First-principles data

Compound, Symmetry, Functional, Result, observed
alpha-diplatinum silicide, -, r2SCAN meta-GGA, E_form -0.77 eV/atom, "formation enthalpy = -190 kJ/mol (298.15 K, calorimetry)"
α-selenium dioxide, -, r2SCAN+rVV10, lattice constant a 8.283 Å; unit-cell parameter c 5.065 Å, "a = 8.37, c = 5.06 Å (selenolite)"
Na₂In₂GeS₆, Cc, revTPSS, average volume per atom 26.1 Å³ per atom, "volume = 25.07 Å³/atom (293 K, diffraction)"
AlSb, F-43m, r2SCAN+D3, E_form -0.23 eV/atom, formation enthalpy = -50.2 kJ/mol